Formula, Space group, System, experiment, Method, Remark, Result
TaHfN2, P-6m2, "(11-20) surface plane, 4.5 Å film", -, r²SCAN, -, work function Φ 4.14 eV
InGa2N3, P3m1, -, -, HSE, -, computed largest Eg near the Fermi energy 1.405 eV; computed E_gap (HOMO-LUMO) 1.405 eV
Nb3ZrHfCN4, Imm2, -, -, GGA-PBE, -, E_f -1.19 eV/atom
Mg7Li, P-6m2, "(11-20) surface plane, 4.8 Å film", -, MACE-MPA-0 (machine-learned potential), -, surface energy 0.70 J m-2
vanadium nitride (VN), F-43m, -, -, GGA-PBE, -, density of states within about 0.2 eV of the Fermi energy 1.027 states/eV per atom; average electron speed at the Fermi level 2.339 10⁵ m/s
GaLi2, Cmcm, -, -, GGA-PBEsol, -, density of states within about 0.2 eV of the Fermi energy 0.237 states/eV per atom
TaMoS4, Pmmn, "sheet, 1 layer", -, GGA-PBE, -, work function Φ 5.93 eV
KHgAs, P63/mmc, "Ga substituting for Hg, 1 in 8", -, r²SCAN, -, lattice parameter along the a axis 4.553 Å; unit-cell edge length c 9.946 Å; average distance from the impurity site to the 3 nearest atoms 2.488 Å; change in cell volume per atom -0.432 %
GaAlAs2, Cm, "(0 1 0) surface plane, 7.9 Å film", -, HSE06@PBE, -, computed energy gap 2.21 eV
TaTiSi4, P21/m, "V_Ti⁰, 24-atom cell", -, r²SCAN, -, density of states within about 0.4 eV of the Fermi energy 0.277 states/eV per atom
NbBSi2, R3m, "(11-20) surface, 6.2 Å film", -, GGA-PBEsol, -, density of states within about 0.2 eV of the Fermi energy 0.283 states/eV per atom
rock salt cesium fluoride, Fm-3m, "(1 1 0) surface plane, 6.3 Å film", bulk CsF (Fm-3m): band gap = 9.9 eV, HSE06@PBE, -, computed energy gap 5.90 eV
InAg, P-6m2, "(11-20) surface plane, 4.9 Å film", -, r²SCAN, -, density of states within about 0.2 eV of the Fermi energy 0.554 states/eV per atom
PtIr3, Pmmn, "Au_Pt, 25% Au", -, revPBE, -, density of states within about 0.4 eV of the Fermi energy 1.082 states/eV per atom
Ru2LaP2, I4/mmm, "P_Ru⁰, 25-atom cell", -, GGA-PBE, -, density of states within about 0.4 eV of the Fermi energy 0.491 states/eV per atom
monteponite (cadmium oxide), -, -, -, LDA, doubtful, density of states within about 0.4 eV of the Fermi energy 0.047 states/eV per atom
CoFe3B4, Pmn21, -, -, GGA-PBEsol, -, computed energy gap 0.00 eV
cubic GeTe, Fm-3m, -, volume = 27.27 Å³/atom (diffraction), GGA-PBE, -, V/N 26.9 Å3/atom
SnPbSe2, R-3m, "(11-20) surface plane, 8.7 Å film", -, r²SCAN, -, avg. NN distance rNN 2.784 Å; slab thickness between the outermost nuclei 6.700 Å; minimum interatomic distance 2.747 Å
WNbS2Se2, P3m1, -, -, r²SCAN+D3(BJ), -, density of states within about 0.4 eV of the Fermi energy 0.368 states/eV per atom
HgZnS2, P63mc, "Au substituting for Hg, 1 in 8", -, r²SCAN, -, lattice parameter along the a axis 3.947 Å; unit-cell edge length c 13.26 Å; average distance from the impurity site to the 4 nearest atoms 2.459 Å; change in cell volume per atom -1.051 %
Al2CaSi2, -, "film with its surfaces parallel to the (11-20) planes, about 8 Å thick, with Li for the outermost Ca", -, GGA-PBE, -, density of states within about 0.2 eV of the Fermi energy 0.422 states/eV per atom
Al2GaAsSb2, Imm2, -, -, GGA-PBE, -, hole conductivity effective mass (directional harmonic mean) 0.124 mₑ
MnRb2Te2, C2/c, "V_Mn⁰, 30-atom cell", -, GGA-PBEsol, -, mean outward displacement of first-shell atoms from the defect site 0.235 Å; largest atomic shift in the host crystal 0.406 Å
AlInN2, P3m1, -, -, r²SCAN+D3(BJ), -, V/N 12.8 Å3/atom
ZnMgSe2, R-3m, "V_Zn⁰, 28-atom cell", -, r²SCAN, -, mean outward displacement of first-shell atoms from the defect site 0.110 Å; largest atomic shift in the host crystal 0.112 Å
In2SeS, P-3m1, "sheet, 1 layer", -, HSE, doubtful, electron affinity 4.00 eV
Sn4S7Se, Pm, "V_Sn⁰ (site 3 of 4), 24-atom cell, from the pure elements", -, r²SCAN, doubtful: it includes the strain energy of another functional's geometry, formation energy 4.46 eV
Zn2SSe, Pmc21, -, -, GGA-PBE, -, computed energy gap 1.54 eV
Pb4TeSe3, Pm-3m, "Cu_i⁰, 32-atom cell, from the pure elements", -, GGA-PBE, doubtful: it includes the strain energy of another functional's geometry, formation energy 1.06 eV
Sn3SSe5, -, "Bi_Se (site 4 of 5) in a sheet, 1 in 15", -, vdW-DF2, doubtful, work function Φ 5.49 eV
In4Sb3As, P-43m, -, -, GGA-PBE, -, V/N 34.8 Å3/atom